Calculated properties

Ag4Al5Cu (P-6m2, hexagonal) (at 3 GPa) was studied in PET-OMat-S (machine-learned potential), where its volume equals 15.7 Å³ per atom.

ordered Ge0.75Si0.25O2 (C2, monoclinic) (+2% biaxial strain in the (001) plane) was studied in DFT (r2SCAN), where its lattice constant a equals 7.187 Å, its lattice constant b equals 7.179 Å, its lattice constant c equals 6.987 Å, its density equals 3.445 g/cm³, its mean distance to the nearest neighbour equals 1.693 Å and its shortest distance from Si to its first shell of neighbours equals 1.622 Å.

GaInO3 (Cm, monoclinic) was studied in PBE+D3(BJ), where its volume equals 12.4 Å³ per atom. Experiment gives GaInO3 (P63/mmc) a volume of 11.42 Å³/atom (diffraction).

Within PBE+D3(BJ), ZrSn4S10 (P-3m1) (-1.6% biaxial strain in the (0001) plane) is found to have a strain normal to the (0001) plane of 1.180 %.

potassium sodium niobate (R3m, rhombohedral) was studied in DFT (r2SCAN), where its calculated band gap equals 2.82 eV.

Within DFT (LDA), MoSi4Ti2Zr (Pm, monoclinic) (+3.6% uniaxial strain along [100], other dimensions held) is found to have a density of states within about 0.2 eV of the Fermi level of 0.530 states/eV per atom, an energy relative to the unstrained cell of 18.64 meV/atom and a uniaxial stress, positive in tension of 10.69 GPa.

GdLiOS (P4/nmm, tetragonal) was studied in MACE-MPA-0 (machine-learned potential), where its bulk modulus equals 73 GPa.

A nanosheet of AsCrS4 was studied in DFT (r2SCAN) (remark: not the ground state), where its electron affinity equals 5.50 eV.